crystal & space group & system & lab value & method & remark & result \\
\hline
MoSTe & P63mc & sheet, 3 layers & - & PBE+D3(BJ) & - & cleavage energy 0.85 J m-2 \\
ordered Si₀.₅Sn₀.₃₇₅Ge₀.₁₂₅ & P-43m, no. 215 & Sb substituting for Sn, 16.7% Sb-doped & - & DFT-r2SCAN & - & cell parameter a 5.911 Å; average distance from the impurity site to the 4 nearest atoms 2.639 Å; change in cell volume per atom 0.617 % \\
In₆PAs₅ & P2, no. 3 & - & - & WC & - & computed ε(lowest unoccupied) − ε(highest occupied) 0.015 eV \\
Ge₃Si₃P₄As₂ & Cm, no. 8 & - & - & r2SCAN+D3(BJ) & doubtful: it includes the strain energy of another functional's geometry & formation enthalpy -0.07 eV/atom \\
YInN2 & Imm2 & Cd substituting for Y (site 3 of 4), 1 in 8 & - & HSEsol & - & computed widest gap in the density of states around EF 0.481 eV; computed ε(lowest unoccupied) − ε(highest occupied) 0.068 eV; maximum spin magnetic moment on a single atom 0.155 Bohr magnetons \\
Mo₂Co & I4/mcm, no. 140 & - & - & DFT-PBEsol & - & cell parameter a 5.876 Å; lattice parameter c 4.727 Å; mass per unit volume 10.21 g/cm³; ⟨dNN⟩ 2.464 Å; minimum distance between any two atoms 2.364 Å \\
InGa₂Sb₃ & Imm2, no. 44 & - & - & PET-MAD-S 1.6 (machine-learned potential) & - & Voigt–Reuss–Hill shear modulus 25.57 GPa; Hill Young's modulus EH 64.56 GPa; νH 0.262; theoretical Vickers hardness (Hv, empirical model) 3.861 GPa; longitudinal sound speed in the polycrystalline material 3.778 km s⁻¹; speed of sound (shear waves, polycrystal) 2.145 km s⁻¹ \\
NiAs-type NiTe & P63/mmc & (10-10) surface, 3.4 Å film & - & DFT (LDA) & doubtful: it includes the strain energy of another functional's geometry & surface energy per unit area 0.83 J m-2 \\
ZrTiN & Cmmm, no. 65 & neutral Ti vacancy, 24-atom supercell, referenced to the pure elements & - & DFT-PBEsol & - & energy of formation 3.59 eV \\
chromium metal & Im-3m, no. 229 & - & volume = 11.99 Å³/atom (diffraction) & MEAM (force field) & - & mean atomic volume 12.0 Å^3/atom \\
NbTi₃Si₄ & Pmmm, no. 47 & - & - & DFT-r2SCAN & - & cell parameter a 3.580 Å; b lattice parameter 3.795 Å; lattice parameter c 8.687 Å \\
(11-20)-oriented BeTiCTe surface & R3m, no. 160 & 8.4 Å thin film & - & DFT-PBEsol & doubtful: the cells may differ in a second way, such as a distortion that only some of them made, so their differences needn't come from the stated change & surface energy per unit area -0.76 J m-2 \\
SnSb₂Te₄ & R-3m, no. 166 & ultrathin sheet, N = 2 layers & - & rev-vdW-DF2 & - & electron affinity (EA) 4.52 eV \\
GeBi₂Sb₂Te₇ & P3m1, no. 156 & neutral Ge antisite on the Bi site (site 1 of 2), 36-atom supercell & - & rVV10 & - & mean radial shift ⟨Δr⟩ of the defect's first neighbours (negative if inward) -0.096 Å; maximum atomic displacement in the host lattice 0.145 Å \\
Au6Cu & R-3m & - & - & EAM (force field) & without LO-TO splitting & top zone-centre optical mode 227 1/cm \\
(110)-oriented CuScSe₂ surface & I-42d, no. 122 & 8.0 Å thin film & - & DFT-PBEsol & - & ionization potential 5.86 eV \\
ordered NiPdGe₀.₅Si₁.₅ & Pm, no. 6 & - & - & DFT-r2SCAN & doubtful: it includes the strain energy of another functional's geometry & mixing energy relative to Ni₄GeSi₃ and Pd₄GeSi₃ in the Pm structure 47.00 meV per atom \\
(100)-oriented ordered Ta₀.₅Nb₀.₅N surface & Imm2, no. 44 & 4.4 Å thin film & - & DFT-r2SCAN & - & DOS near EF (about ±0.2 eV) 0.814 states/eV per atom \\
ordered BaZr₀.₅Hf₀.₅O₃ & P4/mmm, no. 123 & - & - & mBJ & doubtful & electron effective mass m* 0.64 m₀ \\
(010)-oriented PtPdGe₂ surface & Pmc2₁, no. 26 & 6.3 Å thin film & - & WC & - & DOS near EF (about ±0.2 eV) 0.525 states/eV per atom \\
L12 AuAg3 & Pm-3m & Zn substituting for Au, 1 in 8 & - & DFT-PBEsol & - & DOS near EF (about ±0.4 eV) 0.271 states/eV per atom \\
SnGeTe2 & Cm & - & - & DFT-PBE & - & formation enthalpy -0.19 eV/atom \\
(10-10)-oriented titanium monoselenide surface & P6₃/mmc, no. 194 & 5.8 Å thin film & - & rev-vdW-DF2 & doubtful: it includes the strain energy of another functional's geometry & surface energy per unit area 0.90 J m-2 \\
(100)-oriented ordered Ge₀.₅Si₀.₅O₂ surface & P-42₁m, no. 113 & 8.7 Å thin film & - & MACE-MPA-0+D3(BJ) (machine-learned potential) & - & surface energy per unit area 1.39 J m-2 \\
(001)-oriented AgAl₅ surface & P2/m, no. 10 & 20.8 Å thin film & - & DFT-PBEsol & doubtful & DOS near EF (about ±0.2 eV) 0.362 states/eV per atom \\
MgGeSi₂O₆ & R3, no. 146 & - & - & MS2 & - & computed direct band gap 3.696 eV \\
ordered Si₀.₅Ge₀.₅ & R-3m, no. 166 & neutral H interstitial defect, Ge-rich limit, 52-atom supercell & - & SevenNet-0 (machine-learned potential) & - & energy of formation 0.79 eV \\
rock-salt TiN & Fm-3m & O substituting for N, 1 in 16 & - & DFT-r2SCAN & - & energy of substitution -1.64 eV \\
NbW₂MoSe₈ & Pmm2, no. 25 & neutral W vacancy (site 1 of 2), 24-atom supercell & - & GFN1-xTB (tight binding) & - & DOS near EF (about ±0.4 eV) 0.777 states/eV per atom \\
C14 ScMn2 & P63/mmc & (10-10) surface, 8.4 Å film & - & DFT-PBEsol & doubtful & ⟨dNN⟩ 2.415 Å; z_max − z_min of the slab's atomic positions 7.182 Å; minimum distance between any two atoms 2.149 Å \\
ferroelectric LN & R3c, no. 161 & Hg substituting for Li, 1/8 substitution & - & DFT-PBEsol & - & cell parameter a 5.219 Å; lattice parameter c 13.83 Å; average distance from the impurity site to the 6 nearest atoms 2.442 Å; change in cell volume per atom 3.345 % \\
NaAg3Ta2Sb2O12 & R3 & - & - & DFT-PBEsol & doubtful: it includes the strain energy of another functional's geometry & mixing energy relative to Ag₂TaSbO₆ and Na₂TaSbO₆ in the R-3 structure -1.432 meV per atom \\